According to DFT (PBEsol), TaNbNi2 (space group P4/mmm) has a phonon contribution to the basal-plane electrical resistivity at 300 K of 16.37 μΩ·cm, a phonon-limited resistivity along the c axis at 300 K of 14.47 μΩ·cm, a λ_ep of 0.603 and a mean free path l_e of conduction electrons at 300 K of 4.325 nm.
According to DFT (r2SCAN), SrPd2Au (space group R-3m) has a phonon contribution to the basal-plane electrical resistivity at 300 K of 7.270 μΩ·cm, a phonon-limited resistivity along the c axis at 300 K of 48.43 μΩ·cm, a λ_ep of 0.291 and a mean free path l_e of conduction electrons at 300 K of 14.46 nm.
At the DFT (PBEsol) level, LaZn2Al2 (space group I4/mmm) shows a phonon contribution to the basal-plane electrical resistivity at 300 K of 11.50 μΩ·cm, a phonon-limited resistivity along the c axis at 300 K of 24.57 μΩ·cm, a λ_ep of 0.261 and a mean free path l_e of conduction electrons at 300 K of 13.44 nm.
According to DFT (r2SCAN), Al (space group Fm-3m) (-3.6% uniaxial strain along [111], other dimensions held) has a phonon contribution to the basal-plane electrical resistivity at 300 K of 1.753 μΩ·cm, a phonon-limited resistivity along the c axis at 300 K of 1.875 μΩ·cm, a λ_ep of 0.323 and a mean free path l_e of conduction electrons at 300 K of 32.31 nm. As measured, unstrained Al (Fm-3m) has a resistivity of 2.655 μΩ cm (293 K, 99.996% purity) and an electron–phonon coupling constant of 0.38 (by McMillan's formula, inverted McMillan formula from Tc and the Debye temperature). As measured, unstrained Al (fcc, Fm-3m) has a resistivity of 2.67 μΩ cm (293 K).